NaO$_2$Rh (#227), start: r²SCAN by GW (G₀W₀@r2SCAN) -> calculated band gap 3.03 eV [measured: NaO2Rh (R-3m): band gap = 1.8 eV (298 K, UV-vis diffuse reflectance)]
BaLiPt$_3$Sr (#160) by r2SCAN+rVV10 -> calculated band gap 0.00 eV
FeSi$_3$U$_4$ (#8) by r²SCAN -> calculated band gap 0.00 eV
B$_2$HgS$_4$ (#148) by HSE06 -> calculated band gap 3.64 eV
Cu$_4$Mg$_5$S$_7$ (#164) by r²SCAN -> calculated band gap 0.90 eV
BeN$_2$Zr (#63) by HSE06 -> calculated band gap 0.00 eV
InKTe$_2$ (#119) by HSE06 -> calculated band gap 1.37 eV
Ca$_2$LiN$_3$V (#12) by HSE06 -> calculated band gap 1.82 eV